Compound & Space group & System & Method & Remark & Result & measured \\
\hline
Rb2ScAgCl6 & Fm-3m & - & vdW-DF-cx & - & volume 27.2 Å³/atom & - \\
Nb6MoW5 & Imm2 & - & PBEsol & - & calculated band gap 0.00 eV & - \\
GaNZr₂ & Cm & - & PET-OMAD-S (machine-learned potential) & - & highest zone-centre vibration of the computed cell 529.1 cm⁻¹ & - \\
CuH₂K & C2/m & +3% uniaxial strain along [001] & PBEsol & - & static dielectric constant 9.9 & - \\
AgPd₂Sn & Fm3̄m & - & HSE06 & - & formation energy -0.53 eV/atom & - \\
As₂ScV₂Zr & I4mm & - & PBEsol & without LO-TO splitting & highest zone-center phonon frequency 310 cm-1 & - \\
wolframite-type indium tantalate & - & +4.5% shear strain between [100] and [010] & r²SCAN & without LO-TO splitting & highest zone-center phonon frequency 824 cm-1 & unstrained InTaO4 (P2/c): highest zone-centre phonon = 829 cm⁻¹ (powder, Raman scattering) \\
nine-layer rhombohedral barium ruthenate & - & +1.6% uniaxial strain along [0001] & r2SCAN+SOC & - & volume 13.8 Å³/atom & unstrained BaRuO3 (R-3m): volume = 13.78 Å³/atom (diffraction) \\
CoGaIrSc & F4̄3m & - & SevenNet-0 (machine-learned potential) & without LO-TO splitting & highest zone-center phonon frequency 203 cm-1 & - \\
GeNNa & P6₃mc & - & PBEsol & - & volume 14.1 Å³/atom & - \\
BaVZnF6 & P312 & - & r²SCAN & - & volume 15.8 Å³/atom & - \\
AlGaPoTe₄ & I4̄ & - & BLYP & - & mean electron effective mass 0.24 m_e & - \\